Simulation summary

Ru3Ge (P63/mmc) was studied in HSE06, where its single-crystal elastic constant C11 equals 330.5 GPa, its single-crystal elastic constant C12 equals 299.7 GPa, its single-crystal elastic constant C13 equals 215.3 GPa, its single-crystal elastic constant C33 equals 497.4 GPa and its single-crystal elastic constant C44 equals -7.68 GPa.
Within r²SCAN+D3(BJ), SiCl₂ (No. 62) is found to have a lattice parameter a of 6.539 Å, a lattice parameter b of 3.958 Å and a c-axis length of 12.76 Å.
Within HSE06, AgSnCrSe₃ (No. 63) is found to have a maximum local spin moment of 3.070 μB.
Within HSE06, Al₇As₆Sb (No. 160) is found to have a calculated largest energy gap near the Fermi level of 1.104 eV and a calculated E_LUMO − E_HOMO of 1.104 eV.
Within r2SCAN, a (101̄0) slab of Sc₃AsS₂ (No. 164) (12.9-Å-thick slab) is found to have a WF of 3.61 eV.
The neutral Ti self-interstitial in Ti₂C (No. 164) (27-atom simulation cell, Ti-rich chemical potentials) was studied in HSE06 (remark: doubtful: it includes the strain energy of another functional's geometry), where its formation energy E_f equals 4.22 eV.
Within r2SCAN, a (100) slab of CuIn₂PSe₂ (No. 119) (6.2-Å-thick slab) is found to have a mean NN distance of 2.467 Å, a vertical distance between the film's topmost and bottommost nuclei of 4.593 Å and a smallest interatomic separation of 2.387 Å.
CsKAs₂F₈ (No. 5) was studied in revTPSS, where its electron effective mass equals 1.60 m_0.
Si substituting for P (site 1 of 6) in In2GaP3 (Cm) (5.56% Si) was studied in HSE06, where its calculated largest energy gap near the Fermi level equals 1.512 eV and its calculated E_LUMO − E_HOMO equals 0.000 eV.
Within PBEsol, GaAl3AsPSb2 (Cm) is found to have a ΔEf of -0.25 eV/atom.
Within PET-OMat-S (machine-learned potential), Cd4ZnS4Te (I-4m2) is found to have a compression modulus of 51 GPa.
CoNiAg₁₄ (No. 65) was studied in PBEsol, where its polycrystalline Poisson's ratio ν (Hill average) equals 0.363, its polycrystalline longitudinal elastic wave velocity vl equals 4.081 km s⁻¹, its polycrystalline shear wave velocity equals 1.893 km s⁻¹ and its Debye temperature (elastic) equals 252.5 K.
A (001) slab of Ti₅Co₆Zn (No. 71) (18.6-Å-thick slab) was studied in PBEsol, where its WF equals 4.47 eV.
Within HSE06, La₃Pd₃Ag₃Al₅Ga (No. 1) (mid pair) is found to have a near-Fermi-level density of states (DOS, window half-width ≈ 0.4 eV) of 0.524 states/eV per atom.
Cu₃Al₂GaTe₆ (No. 157) was studied in PBEsol, where its compression modulus equals 54 GPa.
Within optPBE-vdW, an Al substitutional on Sn (site 1 of 2) in ZrSn₃Se₈ (No. 10) (substituted fraction x = 1/9) is found to have a near-Fermi-level density of states (DOS, window half-width ≈ 0.4 eV) of 0.409 states/eV per atom.
Within HSE06, Si substituting for As in Al4P3As (P3m1) (1 in 4) (remark: doubtful) is found to have a calculated largest energy gap near the Fermi level of 1.676 eV, a net spin magnetization integrated over the cell of 0.000 μB and a maximum local spin moment of 0.000 μB.
Within HISS, RbMnBr₃ (No. 194) (remark: not the ground state) is found to have a net magnetic moment μ of 1.00 μB per atom.
AgSn4 (P4/nbm) was studied in r2SCAN (remark: doubtful), where its near-Fermi-level density of states (DOS, window half-width ≈ 0.2 eV) equals 0.398 states/eV per atom.
C substituting for O in MgY3O (C2/m) (1 in 7) was studied in r²SCAN+rVV10 (remark: doubtful: it includes the strain energy of another functional's geometry), where its energy of substitution equals 4.70 eV.
The (010) surface of Cu4ZnAl (C2/m) (5.2 Å film) was studied in HSE06, where its near-Fermi-level density of states (DOS, window half-width ≈ 0.2 eV) equals 0.259 states/eV per atom.
Within HSE06, AgF (No. 194) (remark: doubtful: it relaxed to a cell whose proportions differ from the given one's by over 8%) is found to have a V/N of 15.1 Å3/atom. In experiments on AgF (Fm-3m), the volume is 14.89 Å³/atom (diffraction).
Within HSE06, a (010) slab of BaZn₂Al₅ (No. 71) (11.0-Å-thick slab) is found to have a calculated energy band gap of 0.00 eV.
Within HSE06, an Ir substitutional on vanadium in WV₂O₆ (No. 136) (substituted fraction x = 1/8) is found to have a near-Fermi-level density of states (DOS, window half-width ≈ 0.4 eV) of 0.000 states/eV per atom, a net spin magnetization integrated over the cell of 14 μB and a maximum local spin moment of 1.662 μB.
A Se substitutional on S in Zn₃STe₂ (No. 186) (substituted fraction x = 1/8) was studied in HSE06, where its calculated largest energy gap near the Fermi level equals 1.357 eV and its calculated E_LUMO − E_HOMO equals 1.357 eV.
Within HSE06, a (001) slab of TiNb₂Mo₆ (No. 2) (15.1-Å-thick slab) is found to have a near-Fermi-level density of states (DOS, window half-width ≈ 0.2 eV) of 0.602 states/eV per atom.
HfZr₂Ga₂ (No. 127) was studied in LDA (remark: doubtful: it includes the strain energy of another functional's geometry), where its ΔEf equals -0.56 eV/atom.
Within PET-OMat-S (machine-learned potential), EuS₂ (No. 71) is found to have a compression modulus of 35 GPa.
Within PBEsol, a neutral missing Au atom (site 2 of 4) in Ba₂Au₅Ge₃ (No. 115) (30-atom supercell, referenced to the pure elements) is found to have a formation energy E_f of 0.70 eV.
Within HISS+SOC, a (110) slab of CaYAuSn (No. 216) (7.8-Å-thick slab) (remark: doubtful: it includes the strain energy of another functional's geometry) is found to have a surface formation energy of 0.74 J/m2.
Within r2SCAN, a neutral missing Zn atom (next to 4 Nb and 8 Zn) in ZrNbZn₆ (No. 123) (supercell of 32 atoms) is found to have an avg. 1NN radial relaxation around the defect (+ outward, − inward) of -0.019 Å and a displacement d_max of the most displaced host atom of 0.043 Å.
Within HSE03, neutral antisite Zr on the Hf sublattice (site 1 of 2) in Hf₂Zr₂TiN₅ (No. 107) (supercell of 50 atoms) is found to have a near-Fermi-level density of states (DOS, window half-width ≈ 0.4 eV) of 0.320 states/eV per atom.